| formula | symmetry | experimental value | functional | remark | result |
|---|---|---|---|---|---|
| trigonal Be₇SiN₆ | P3̄m1 | - | r²SCAN | - | mean atomic volume 7.3 Å^3/atom |
| trigonal Cd₆MgCaBaP₆ | P312 | - | r²SCAN | - | enthalpy of formation -0.56 eV per atom |
| Sc2MoAs2S2 | R3m | - | r²SCAN | - | enthalpy of formation -1.33 eV per atom |
| 24R-SiC | R3m | SiC (phase not stated): formation enthalpy = -65.3 kJ/mol (298 K, marked uncertain) | r²SCAN | - | enthalpy of formation -0.30 eV per atom |
| rhombohedral Al₃Ga₉O₁₇ | R3m | - | HSE | - | calculated VBM–CBM gap 3.76 eV |
| tetragonal SnBe₉Cu₂Te₁₂ | P4̄2m | - | r²SCAN | - | crystallographic density Dx 5.33 g/cm3; E_compound − E_competing phases 23 meV atom⁻¹; cohesive energy (E_coh) 3.39 eV per atom; Fermi-level density of states 0.01 per eV per atom |
| 2H-zinc sulfide | - | band gap = 3.91 eV (2H, 2 K, gap at Gamma) | r2SCAN+rVV10 | - | calculated direct gap Eg^dir 2.78 eV |
| C11b niobium disilicide | I4/mmm | NbSi2 (P6222): shear modulus = 153.2 GPa (single crystal, resonant ultrasound spectroscopy), Young's modulus = 362.8 GPa | r²SCAN | - | G 140 GPa; E 334 GPa |
| tetragonal Ba₂OTe | P4/nmm | - | r2SCAN+rVV10 | - | crystallographic density Dx 5.48 g/cm3; E_compound − E_competing phases -47 meV atom⁻¹; cohesive energy (E_coh) 4.97 eV per atom |
| YCu2ScTe4 | P2/m | - | r2SCAN+rVV10 | - | G 26 GPa; E 66 GPa |
| rhombohedral AuLaO₂ | R3̄m | - | r²SCAN | - | crystallographic density Dx 7.88 g/cm3; E_compound − E_competing phases 62 meV atom⁻¹; cohesive energy (E_coh) 5.63 eV per atom |
| orthorhombic Ru₃Ba₄O₁₅ | Cmc2₁ | - | r²SCAN | the magnetic order is undecided | largest atom-resolved magnetic moment 0.42 μB; μ_0M_s 0.00 T; FM stabilisation energy against the most favourable competing order -3 meV per magnetic atom |
| tetragonal Pd₆ZrSc | I4mm | - | r²SCAN | - | r2SCAN resistivity of a square wire of width 8 nm at 300 K, including any spin-orbit correction 19.7 μΩ-cm; Drude relaxation time at 300 K 25.5 fs; phonon contribution to the resistivity at 77 K from Ziman's formula with the r2SCAN functional and any spin-orbit coupling (SOC) correction 2.54 μΩ-cm; plasma energy ħω_p (r2SCAN) 3.45 eV; relative increase in electron-phonon resistivity with temperature at 300 K in r²SCAN (spin-orbit correction included, if any) 0.360 % per K; resistivity anisotropy ρ_max/ρ_min (r2SCAN, with any spin-orbit correction) 2.79 |
| Sr2LaO3 | P-3m1 | - | r2SCAN, from the optical spectrum | - | plasma frequency of the conduction electrons 3.27 eV |
| zircon-type gadolinium vanadate | - | density = 5.47 g/cm³ (single crystal) | HSE | - | calculated direct gap Eg^dir 4.62 eV; crystallographic density Dx 5.48 g/cm3; E_compound − E_competing phases -209 meV atom⁻¹ |
| monoclinic TiHf₅Ra₆O₁₈ | C2/m | - | r²SCAN | - | ε(0) 163.6 |